DFT results

* Nb2WMoS8 (P3m1), +3% biaxial strain in the (0001) plane, other dimensions held: GFN1-xTB (tight binding) (remark: doubtful: it relaxed to a cell whose proportions differ from the given one's by over 8%) theoretical energy gap 0.00 eV
* Zn2NiO3 (No. 164), (0001)-plane biaxial strain: -3%, cell clamped out of plane: r2SCAN+rVV10 theoretical energy gap 1.90 eV
* Zn6SeS2Te3 (P31m), -0.8% biaxial strain in the (0001) plane: HSE06@PBE theoretical energy gap 1.18 eV
* AsMn2SbO6 (No. 160), (0001) plane strained biaxially by +1.5%: DFT-PBE theoretical energy gap 0.00 eV
* La2MoO6 (R-3): GW (G₀W₀@PBEsol) theoretical energy gap 3.94 eV [measured: La2MoO6 (I-42m): band gap = 3.65 eV (powder, absorption edge from reflection spectrum)]
* cubic perovskite YAlO3: hybrid DFT (HSE06) theoretical energy gap 4.35 eV
* Pb2AlBiO6 (No. 225), P = 4 GPa: HSE06@PBE theoretical energy gap 1.90 eV
* SnSi2O6 (No. 5): mBJ theoretical energy gap 5.54 eV